DFT results

* Nb6Si5 (space group Ibam, no. 72), (170)-oriented surface: r2SCAN work function Φ 4.2 eV
* Gd4C2I5 (space group Immm, no. 71), (001)-oriented surface: r2SCAN work function Φ 2.9 eV
* Nd3WO6(BO3) (space group P63): HSE06 enthalpy of formation -3.1 eV atom⁻¹
* Na2NiH4 (space group I4/mmm, no. 139): r2SCAN shear modulus G 14 GPa, Young modulus 36 GPa
* NaIr2O6 (space group P-31m), neutral O vacancy: r2SCAN total magnetic moment change ΔM upon vacancy formation 0.19 μB
* wurtzite-stannite Cu2HgGeS4: the study of doping limits (r²SCAN, against HSE06's band edges) n-type pinning energy below the CBM 0.33 eV, lowest Fermi level attainable by p-type doping, referenced to the VBM 0.18 eV
* Rb3InSb2 (space group Ibam, no. 72): HSE06 with spin-orbit coupling difference between the direct and fundamental band gaps (HSE06+SOC) 0.00 eV, HSE06 energy gap without minus with spin-orbit interaction 0.12 eV
* In2GeTe (space group R-3m, no. 166), neutral V_Te defect: r²SCAN+rVV10 total magnetic moment change ΔM upon vacancy formation 0.00 μB
* Ti2AlSi3 (space group Amm2), (113) surface: r²SCAN+rVV10 specific surface energy 1.9 J/m²
* NdTe2Se (space group Cmcm), (010) surface: r²SCAN+rVV10 work function Φ 4.9 eV
* V2Mo2O11 (space group R-3m, no. 166): r²SCAN+rVV10 shear modulus G 32 GPa, Young modulus 82 GPa
* Sr24Hf5TiO36 (space group P-3, no. 147): r2SCAN calculated density 5.87 g cm⁻³, signed distance to the hull of all other phases (positive above) 66 meV/atom, E_coh 5.96 eV atom⁻¹
* hexagonal Pd2Ge (space group P-62m, no. 189): revTPSS volume per atom 15 Å3/atom
* Fe3Pd4 (space group C2/m, no. 12): r2SCAN largest local moment 3.29 μB, magnetisation μ0M 1.26 T, absolute spin polarisation at the Fermi level 54 %, energy change from FM to the most stable non-FM ordering 19 meV per magnetic atom
* MnNi4 (space group I4/m, no. 87), S_i defect: r2SCAN ΔV on adding one S atom 18.6 Å³, total magnetic moment of the cell with one extra S atom relative to the pristine cell -0.76 μB
* BiSe2 (space group C2/m, no. 12): HSE06 calculated Eg^dir 1.20 eV, calculated E_gap with SO coupling 0.65 eV
* 2H-SiC (space group P63mc), Sb on Si's site: the study of a defect (r²SCAN, against HSE06's band edges) mid-gap defect formation energy in the most favourable chemical-potential limit 3.17 eV
* PrPdSnH2 (space group P63/mmc): r2SCAN enthalpy of formation -0.7 eV atom⁻¹
* B2 MnNi: r2SCAN RMS Fermi velocity vF,rms 6.19 10⁵ m/s, plasma frequency along the a axis 6.34 eV, plasma frequency for light polarized along b 6.34 eV, unscreened plasma frequency along c 6.34 eV
* FePdSb6 (space group Pn-3), (110) surface, no spin: r2SCAN specific surface energy 0.9 J/m²
* TmAu4 (space group I4/m, no. 87): r2SCAN calculated density 17.06 g cm⁻³, signed distance to the hull of all other phases (positive above) -25 meV/atom, density of states at the Fermi level 0.28 per eV per atom
* BaZn2O3 (space group Cmc21), (010) surface: r2SCAN IP 4.8 eV
* Li23AgMn4Cl32 (space group C2/m, no. 12): r²SCAN+U (remark: the magnetic order is undecided) largest local moment 4.48 μB, magnetisation μ0M 0.00 T, energy change from FM to the most stable non-FM ordering -1 meV per magnetic atom
* telluropalladinite (Pd9Te4): r2SCAN volume per atom 18 Å3/atom [observed: volume = 17.66 Å³/atom (diffraction)]